Calculated properties

Task: estimate the DFT (LDA) result for tetragonal RbPbI2Br (space group P4/mmm).
Answer: conduction-band effective mass 0.14 m_0

Q: What does SevenNet-l3i5 (machine-learned potential) give for monoclinic ordered Na0.5Li0.5Ta0.5Nb0.5O3 (space group C2) ((100) biaxial strain, ε∥ = +2%, ε⊥ = 0)?
A: The E(ε) − E(0) is 5.133 meV/atom and the average of the two in-plane principal stresses (tension taken as positive) is 2.893 GPa.

Q: What does r2SCAN+D3(BJ)-ATM give for tetragonal ordered Sr0.5Ca0.5Zr0.5Ti0.5O3 (space group P-42c) (-1% [001] uniaxial strain)?
A: The cell volume per atom is 12.4 Å^3/atom.

Q: What does DFT-PBEsol give for hexagonal PdAu3 (space group P-6m2)?
A: The θD^el is 191.9 K.

Task: estimate the vdW-DF result for B2 AuZn (space group Pm-3m).
Answer: DOS within ~0.2 eV of EF 0.245 states/eV per atom and average Fermi velocity 14.97 10⁵ m/s

Task: estimate the DFT-PBEsol result for KCu4Se3 (space group P4/mmm) (on the lattice of KCu4S3).
Answer: DOS within ~0.2 eV of EF 0.320 states/eV per atom

Q: What does WC give for δ-AuSn (space group P63/mmc)?
A: The cell volume per atom is 22.7 Å^3/atom.
In the lab, it shows a volume of 22.35 Å³/atom (diffraction).

Q: What does SevenNet-0+D3(BJ) (machine-learned potential) give for Bi2Te2Se (space group R-3m) (-1.5% biaxial strain in the (0001) plane)?
A: The E(ε) − E(0) is 2.289 meV/atom and the average of the two in-plane principal stresses (tension taken as positive) is -0.781 GPa.

Task: estimate the MACE-MPA-0 (machine-learned potential) result for InGaN2 (space group P3m1) (-4.5% uniaxial strain along [1-100]) (remark: without LO-TO splitting).
Answer: highest Γ-point phonon frequency 645 cm-1

Task: estimate the RPBE result for Y3AlN4 (space group P-43m).
Answer: computed lowest direct band-gap energy E_dir 0.782 eV

Q: What does r2SCAN+D3(BJ) give for orthorhombic ordered MoSe1.5Te0.5 (space group Imm2) (-3% (010) biaxial strain)?
A: The cell parameter a is 3.259 Å, the b is 27.12 Å, the cell parameter along the c axis is 5.636 Å, the calculated density is 7.419 g/cm^3, the ⟨dNN⟩ is 2.541 Å and the smallest first-neighbour distance of selenium is 2.506 Å.

Task: estimate the r2SCAN0 result for monoclinic ordered Sc0.5Al0.5N (space group Cm).
Answer: computed band gap 4.91 eV